First-principles data

r2SCAN+rVV10 predicts that Bi2Te3-type In2Te3 (R-3m) has a formation enthalpy of -0.37 eV atom⁻¹. In experiments on In2Te3 (F-43m), the formation enthalpy is -45.8 kcal/mol, or -0.397 eV/atom (298 K).
r²SCAN predicts that a neutral vacant scandium site (Va_{Sc}) in Sc6AuZn5 (#65) (in the scandium-rich limit) has a formation enthalpy of 2.24 eV.
r²SCAN predicts that the (151) surface of TiCu3Zn (Cmcm) has a surface energy per unit area of 1.84 J/m2.
r2SCAN+rVV10 gives Mn5GeSi2 (#63) a V/N of 12.9 Å^3/atom.
r²SCAN gives a (102)-oriented V2Ru surface (#139) a work function φ of 4.23 eV.
r²SCAN gives Bi2(SO3)3 (#14) a self-trapped hole (STH) level above Ev of 2.70 eV and an EST(h⁺) of 1.17 eV.
r²SCAN predicts that a (121)-oriented TiAg3 surface (#59) has a work function φ of 4.12 eV.
r²SCAN predicts that YZrGa3 (#63) has a density of 6.43 g/cm³, a formation energy ΔEcp relative to the most competing phases of 28 meV per atom, a cohesive energy of 4.39 eV atom⁻¹ and a D(EF) of 0.39 per eV per atom.
r2SCAN+rVV10 gives Ba3Bi4 (#43) a V/N of 41.5 Å^3/atom.
the RPA on the rivals' mixture (on r2SCAN's orbitals) gives InSn3Te4 (#123) a ΔE_RPA relative to the competing phase mixture of 26 meV per atom.
RPBE gives ScRhSb (#216) (remark: +1.34 eV and +0.96 eV on other faces) a RPBE adsorption energy difference E_ads(N) − E_ads(O) of 0.905 eV.
r2SCAN+rVV10 predicts that NaSbBr4 (#15) has a V/N of 31.8 Å^3/atom.
r²SCAN gives Hf3Ru3GeSb2 (P-62m) a bulk modulus of 184 GPa.
r²SCAN gives rock-salt YAs a density of 5.51 g/cm³, a formation energy ΔEcp relative to the most competing phases of -293 meV per atom, a cohesive energy of 5.32 eV atom⁻¹ and a D(EF) of 0.08 per eV per atom. Experiment gives it a density of 5.59 g/cm³ (298 K) and a cohesive energy of 1043 kJ/mol (heats of formation).
optB86b-vdW predicts that KNbOI4 (#5) has a magnetic moment of 0.00 Bohr magnetons per atom.
r²SCAN gives the (110) surface of Ag7CuCr8Hf8S32 (Fmm2) an ionization energy of 5.49 eV.
r2SCAN+rVV10 gives a (110)-oriented CdC2O2N2H6I2 surface (#2) a surface energy per unit area of 0.17 J/m2.
HSE06 gives AgAl3As2Te2 (#115) a minimum anti-site pair energy of 1.00 eV.
r2SCAN+U gives Bi2Mn13Al4Si2O28 (#12) a V/N of 11.8 Å^3/atom.
HSE06 gives Ba3SrNb2O9 (P-3m1) a calculated VBM–CBM gap of 4.45 eV.
the study of doping limits (r2SCAN, against HSE06's band edges) gives AuIn3O6 (#2) an n-type doping limit below the conduction band minimum of -0.05 eV and a p-type doping limit relative to the valence band maximum of 0.68 eV.
the study of doping limits (r2SCAN, against HSE06's band edges) predicts that BaCdAsF (#129) has an n-type doping limit below the conduction band minimum of 0.43 eV, a p-type doping limit relative to the valence band maximum of -0.60 eV and a lower of the n-type and p-type doping limits of -0.60 eV.
r²SCAN predicts that Al3TiN4 (#221) (remark: the magnetic order is undecided) has a max. atomic moment of 0.14 μ_B, a Js of 0.04 T, an absolute spin polarisation at the Fermi level of 8 % and a min(E_non-FM) − EFM of 1 meV per magnetic atom.
HSE06 gives PbBiS2F (#129) a calculated VBM–CBM gap of 1.46 eV.
r²SCAN predicts that the (100) surface of RhSn (P213) (remark: on (100), nearest to Rh and Sn) has a ΔE‡_diss(H2O*, r²SCAN) of 0.92 eV, a r2SCAN activation energy for H2O dissociation from the gas phase of 0.58 eV, a final-state energy for H2O dissociation onto adjacent sites (r2SCAN) of 0.09 eV and a transition-state (TS) energy for H2O splitting at the r2SCAN level of 0.585 eV.
r2SCAN+rVV10 gives Fe4Co5 (#139) a max. atomic moment of 2.93 μ_B, a Js of 2.38 T, an absolute spin polarisation at the Fermi level of 58 % and a min(E_non-FM) − EFM of 225 meV per magnetic atom.
PBEsol predicts that a cobalt interstitial defect (Co_{i}) in Ti5Si2Sb (#140) has a Co binding energy (one added atom) of -0.70 eV, a relaxation volume Ω_rel of an interstitial cobalt atom of 11.3 Å³ and a change in total magnetization of the cell upon insertion of one Co atom of 0.00 μ_B.
r2SCAN+rVV10 predicts that φ-AgIn2 (#140) has a V/N of 21.9 Å^3/atom. When it is measured, the volume is 22.17 Å³/atom (diffraction).
HSE06 predicts that Cd4ZnTe5 (#82) has a calculated VBM–CBM gap of 1.68 eV. Experiment gives Cd0.8Zn0.2Te (alloy, F-43m) an optical gap of 1.57 eV (300 K, transmission cut-on energy, optical transmission).
HSE06 gives Zn2SnSe4 (#121) a calculated smallest direct gap of 1.99 eV and a calculated energy gap including spin-orbit interaction of 1.87 eV.
r2SCAN+rVV10 gives MgZn3Se4 (P-43m) a density of 4.77 g/cm³, a formation energy ΔEcp relative to the most competing phases of 18 meV per atom and a cohesive energy of 3.17 eV atom⁻¹.
r²SCAN predicts that a neutral vacant sulfur site (Va_{S}) in Ni2GaS3 (#62) has a vacancy-induced Δμ_tot of 0.03 μ_B.